First-principles data

We ran rVV10 on WMoSTe₃ (P3m1) (+1.2% uniaxial strain along [1-100]) (remark: without LO-TO splitting) and found that its highest optical phonon frequency at Γ is 372 cm⁻¹.
We ran PET-MAD-S 1.6 (machine-learned potential) on CsRbPb₂F₆ (P4/mmm) (remark: without LO-TO splitting) and found that its highest optical phonon frequency at Γ is 393 cm⁻¹.
When cesium tin(IV) iodide (Fm-3m) (-1% uniaxial strain along [001]) is calculated with DFT-LDA (remark: without LO-TO splitting), the highest optical phonon frequency at Γ is 164 cm⁻¹.
When CaTaNb₂O₆ (Amm2) is calculated with SevenNet-l3i5 (machine-learned potential) (remark: without LO-TO splitting), the highest optical phonon frequency at Γ is 644 cm⁻¹.
When VSiC₂ (P3m1) is calculated with PET-OMat-S (machine-learned potential) (remark: without LO-TO splitting), the highest optical phonon frequency at Γ is 779 cm⁻¹.
We ran GGA-PBEsol on B20 cobalt monosilicide (+3.6% biaxial strain in the (001) plane) (remark: without LO-TO splitting) and found that its highest optical phonon frequency at Γ is 429 cm⁻¹. Experimentally, unstrained CoSi (B20 cubic, P213) has a highest zone-centre phonon of 423.4 cm⁻¹ (single crystal, 40 K, inelastic neutron scattering).
When CoFe₂Ni (Pmm2) is calculated with MACE-MPA-0 (machine-learned potential) (remark: without LO-TO splitting), the highest optical phonon frequency at Γ is 234 cm⁻¹.
We ran PET-OMat-S (machine-learned potential) on SrAsFeCrO₆ (R3) (remark: without LO-TO splitting) and found that its highest optical phonon frequency at Γ is 709 cm⁻¹.
When HfPtS₄ (P2/m) is calculated with rVV10 (remark: without LO-TO splitting), the highest optical phonon frequency at Γ is 332 cm⁻¹.
We ran PET-OMat-S (machine-learned potential) on SrAlGe (P-6m2) (remark: without LO-TO splitting) and found that its highest optical phonon frequency at Γ is 347 cm⁻¹.
We ran PBE+D3(BJ) on ZrSnS₄ (P2/m) (+1% uniaxial strain along [001]) (remark: without LO-TO splitting) and found that its highest optical phonon frequency at Γ is 326 cm⁻¹.
When B1 zinc oxide (-1% biaxial strain in the (110) plane) is calculated with GGA-PBE (remark: without LO-TO splitting), the highest optical phonon frequency at Γ is 244 cm⁻¹. When unstrained ZnO (P63mc) is measured, the highest zone-centre phonon is 551.7 cm⁻¹ (single crystal, 10 K, inelastic neutron scattering).
When PbZn₂S₂Se (P3m1) is calculated with SevenNet-0 (machine-learned potential) (remark: without LO-TO splitting), the highest optical phonon frequency at Γ is 273 cm⁻¹.
We ran SevenNet-0 (machine-learned potential) on zirconium germanate (P4/nbm) (remark: without LO-TO splitting) and found that its highest optical phonon frequency at Γ is 759 cm⁻¹. In the lab, ZrGeO4 (I41/a) shows a highest zone-centre phonon of 802 cm⁻¹ (powder, Raman spectroscopy).
We ran PET-OMat-S (machine-learned potential) on CoAgAl2 (P4/mmm) (-3% biaxial strain in the (001) plane) (remark: without LO-TO splitting) and found that its highest optical phonon frequency at Γ is 305 cm⁻¹.
We ran GGA-PBE on TaN (P63/mmc) (remark: without LO-TO splitting) and found that its highest optical phonon frequency at Γ is 650 cm⁻¹.